Simulation summary

4Hb-tantalum disulphide, (0001) plane strained biaxially by -0.5% / optB88-vdW / volume 19 Å³ per atom; vs measured: unstrained TaS2 (Fmm2): volume = 35.06 Å³/atom (diffraction)
TiRu3 [Pm-3m] / optB88-vdW (remark: without LO-TO splitting) / highest zone-center phonon 226 cm⁻¹
Ti₆C [Cmmm] / WC / density of states within about 0.2 eV of the Fermi level 0.815 states/eV per atom
GeSbSe₃ [R3̄] / SevenNet-0+D3(BJ) (machine-learned potential) / elastic constant C44 8.84 GPa / Poisson's ratio (Hill average) 0.306
WPt₂Ni [I4/mmm] / hybrid DFT (HSE06) / lowest optical phonon at the zone centre (negative if imaginary) 110.7 cm⁻¹
CaCdGe [P4/nmm] / DFT (PBEsol) / formation energy -0.5 eV per atom
SnHg3Se2Te2 [Fmm2], on the lattice of SnPb3Se2Te2 / MACE-MPA-0 (machine-learned potential) (remark: without LO-TO splitting) / highest zone-center phonon 175 cm⁻¹
MgSnSe₂ [P3̄m1], cell parameters taken from MgGeSe₂ / N12-SX / calculated band gap 0.3 eV
CaSn₂Te₃ [P3̄m1] / DFT (PBEsol) / hole mass (harmonic mean over directions) 0.120 m_e / shear modulus (Hill average) 26.23 GPa / Young's modulus (Hill average) 65.73 GPa / elastic constant C11 76.81 GPa / elastic constant C12 20.72 GPa
YAgSeS [Cm] / WC / electron effective mass 0.39 electron masses
NaYSSe [R3m] / HISS / bulk modulus 46 GPa
BaMgAu2V2O8 [P-3] / PBEsol+U / calculated smallest direct gap 2.386 eV
SrYB₂O₆ [R3̄] / HISS / shear modulus (Hill average) 35.40 GPa / Young's modulus (Hill average) 94.15 GPa / elastic constant C11 170.9 GPa / elastic constant C12 73.68 GPa / elastic constant C13 69.93 GPa / elastic constant C33 97.76 GPa
BaMgBiF [P4/nmm] / DFT (r2SCAN) / calculated smallest direct gap 1.377 eV; vs measured: band gap = 0.9 eV (LaOAgS-type (1111) tetragonal, powder, diffuse reflectance)
chalcopyrite CuBSe₂ / evGW@r2SCAN / calculated band gap 2.2 eV
RbCu₃Se₂ [P3̄m1] / DFT (r2SCAN) / electron effective mass 0.45 electron masses
ordered HgSe₀.₄Te₀.₆ [R3m] / DFT (PBEsol) / lowest optical phonon at the zone centre (negative if imaginary) 16.18 cm⁻¹
Ca₂Rh₃Cd [R3̄m] / PET-OMat-S (machine-learned potential) (remark: without LO-TO splitting) / highest zone-center phonon 246 cm⁻¹
NaCuSe [Cmcm], 2 GPa / DFT (PBEsol) (remark: without LO-TO splitting) / highest zone-center phonon 322 cm⁻¹
CsSbTe₂ [R3̄m] / PET-OMAD-S+D3(BJ) (machine-learned potential) (remark: without LO-TO splitting) / highest zone-center phonon 159 cm⁻¹
CaZnPtGe2 [I-4m2] / optB86b-vdW / density of states within about 0.2 eV of the Fermi level 0.339 states/eV per atom
Ca₂ZnAl₃ [R3̄m] / DFT (LDA) / formation energy -0.4 eV per atom
PtNO₂F₆ [Cmmm], 6 GPa / DFT (LDA) / magnetic moment 0.1 μB per atom
LaPdAuZn [R3m], cell parameters taken from LaPdCuZn / hybrid DFT (HSE06) / density of states within about 0.2 eV of the Fermi level 0.395 states/eV per atom / mean Fermi velocity 6.964 10⁵ m/s
TaNb₂Mo₅ [I4/mmm], (001) plane strained biaxially by -1.5% / DFT (LDA) / volume 15 Å³ per atom
LaRh₂Si₂N [I4/mmm], (100) plane strained biaxially by +1.5% / r2SCAN+SOC / density of states within about 0.2 eV of the Fermi level 0.347 states/eV per atom / energy relative to the unstrained cell 6.219 meV/atom / mean in-plane stress, positive in tension 4.132 GPa
BiGaO3 [Cm], at 3 GPa / r2SCAN+D3(BJ)-ATM (remark: without LO-TO splitting) / highest zone-center phonon 668 cm⁻¹
HgMg3S4 [R3m] / PET-MAD-S 1.6+D3(BJ) (machine-learned potential) / elastic constant C44 16.14 GPa / Poisson's ratio (Hill average) 0.363 / longitudinal speed of sound in a polycrystal 4.801 km/s / transverse speed of sound in a polycrystal 2.227 km/s / elastic Debye temperature 261.9 K
MgPt₂In [Cmcm] / r2SCAN+D3(BJ)+SOC / calculated band gap 0.0 eV
InB₃Sb₂As₂ [Amm2] / DFT (r2SCAN) / formation energy 0.4 eV per atom
Pt2InSn [P4/mmm] / DFT (r2SCAN) / density of states within about 0.2 eV of the Fermi level 0.306 states/eV per atom / mean Fermi velocity 9.200 10⁵ m/s / Drude plasma energy (mean over directions) 6.889 eV / Drude plasma energy (in the basal plane) 6.842 eV / Drude plasma energy (along c) 6.983 eV / resistivity times mean free path, ρλ (mean over directions) 10.83 10⁻¹⁶ Ω m²
InPOS₃ [P1] / hybrid DFT (HSE06) / calculated smallest direct gap 3.929 eV